When LaNiSb2 (P4/nmm, #129) is calculated with LDA, the density of states within about 0.2 eV of the Fermi energy is 0.656 states/eV per atom.
When MgCu2GeTe3Se (Cm, #8) is calculated with HSE06, the average volume per atom is 27.1 Å^3/atom.
When Ti2RuZn (P4/mmm) is calculated with HSE06, the ΔH_f is -0.56 eV/atom.
We ran PET-OMat-S (machine-learned potential) on zincblende CdO (under 3 GPa) and found that its isotropic average of the lattice thermal conductivity tensor at 300 K is 16.65 W/mK and its isotropic average of the lattice thermal conductivity tensor at 300 K in the absence of isotopic disorder is 17.43 W/mK.
When ScZrAuZn (P4mm) is calculated with MACE-MPA-0 (machine-learned potential), the c44 is 56.14 GPa, the ν_H is 0.322, the isotropic aggregate V_P is 4.026 km/s, the speed of sound (shear waves, polycrystal) is 2.062 km/s and the θ_D from elastic constants is 256.7 K.
We ran vdW-DF-cx on PtS2Cl2 (C2/m, #12) (+2.4% [010] uniaxial strain, lateral dimensions fixed) (remark: without LO-TO splitting) and found that its highest-frequency Γ mode without LO–TO splitting is 431 cm-1.
When BeZnTe2 (I-42d, #122) is calculated with DSH, the calculated energy band gap is 2.99 eV.
When BeZnSnSiP4 (I-4) is calculated with WC, the calculated energy band gap is 0.78 eV.
We ran PBEsol on WTi3N4 (Cmm2, #35) (remark: without LO-TO splitting) and found that its highest-frequency Γ mode without LO–TO splitting is 614 cm-1.
We ran HSE06 on Cs2TeCl2Br4 (I4/mmm, #139) and found that its calculated minimum direct energy gap is 3.177 eV and its directional harmonic mean hole mass ⟨1/m_h*⟩⁻¹ is 1.534 m_e.
When Ca2HgZnSe4 (R3m, #160) is calculated with LDA, the average volume per atom is 28.9 Å^3/atom.
When C2INO (P-1, #2) (under 4 GPa) is calculated with r²SCAN+D3(BJ), the calculated energy band gap is 1.32 eV.
We ran mBEEF on HfTiCu (I4mm, #107) (+3% [100] uniaxial strain) and found that its average volume per atom is 16.7 Å^3/atom.
We ran r²SCAN+D3(BJ) on ordered Mg0.25Zn0.75O (Amm2, #38) and found that its calculated minimum direct energy gap is 1.759 eV. When Mg0.25Zn0.75O (alloy, P63mc) is measured, the band gap is 3.83 eV (film, optical absorption).
We ran AM05 on MgAu2ZnGa (P3m1, #156) and found that its density of states within about 0.2 eV of the Fermi energy is 0.248 states/eV per atom.
When La4PtIn3 (Pmm2, #25) is calculated with HSE06, the average volume per atom is 30.9 Å^3/atom.